DFT results

CaIrFeGe2 [I-4m2], (100) surface, 8.1 Å film by HSE06 -> computed band gap 0.00 eV
IrRhAl4, film, in (010) orientation,, about 7 Å thick (on the ordered crystal's own axes), with Ni for the outermost Al by LDA -> computed band gap 0.00 eV
EuAgSeF [P4/nmm, tetragonal] by PBEsol -> computed band gap 0.00 eV [expt.: band gap = 2.11 eV (powder, diffuse reflectance spectroscopy)]
CdSr4O5 [C2/m, monoclinic] by PBEsol -> computed band gap 2.42 eV
Hf2ZrC3(110) [I4/mmm, tetragonal], 9.3 Å film by rMS-RPBEl -> computed band gap 0.00 eV
NaIn2I3 [Immm], (001) surface, 21.5 Å film by r²SCAN -> computed band gap 1.77 eV
Sb2S2Te [R-3m], sheet, 2 layers by LDA (VWN) -> computed band gap 0.93 eV
La3Pd2Si2N3(100) [I4/mmm, tetragonal], 5.8 Å film by r²SCAN+SOC -> computed band gap 0.00 eV
BaCaFeN2 [C2/m], (010) surface, 9.9 Å film by HSE06 (remark: not the ground state) -> computed band gap 0.00 eV
CdS(11-20) [R3m, rhombohedral], 8.2 Å film by MS2 -> computed band gap 2.15 eV [expt.: bulk CdS (phase not stated): band gap = 2.4 eV (bulk crystal)]
Sr2Pd(100) [I4/mcm, tetragonal], 14.9 Å film by HSE06 -> computed band gap 0.00 eV
Zr2Ti2SeS7 [Cm] by HSE06+D3(BJ) -> computed band gap 0.98 eV
AgIn(100) [P2_1/m, monoclinic], 9.7 Å film by HSE06 -> computed band gap 0.00 eV
Sr2SiF8 [C2/m] by HSE06 -> computed band gap 8.90 eV
Si2Te2I [P-1, triclinic], ultrathin sheet, 2 layers by PBEsol+D3(BJ) -> computed band gap 1.43 eV
Mn4CuS8(001) [F-43m, cubic], 4.6 Å film by PBEsol (remark: not the ground state) -> computed band gap 0.00 eV
ReAl12 [Im-3, cubic] by HSE06 -> computed band gap 0.00 eV
In2HfSiO7(010) [Cm, monoclinic], 4.4 Å film by PBEsol -> computed band gap 2.18 eV
Nb2Se [P4/nmm], sheet, 3 layers by HSE06+D3(BJ) -> computed band gap 0.00 eV
La2PdCuO6, film, in (11-20) orientation,, about 8 Å thick, with Se for the outermost O by HSE06 (remark: doubtful: a missing or small moment may come from starting with too little spin, or none) -> computed band gap 0.00 eV
ScIrCoIn(110) [F-43m, cubic], 6.7 Å film by HSE06 -> computed band gap 0.00 eV
Rb4SeTe [R-3m] by LDA -> computed band gap 1.36 eV
VNiGe [P2_1/m, monoclinic] by HSE06 -> computed band gap 0.00 eV
CaRuBN(100) [P4/nmm, tetragonal], 7.1 Å film by HSE06 -> computed band gap 0.00 eV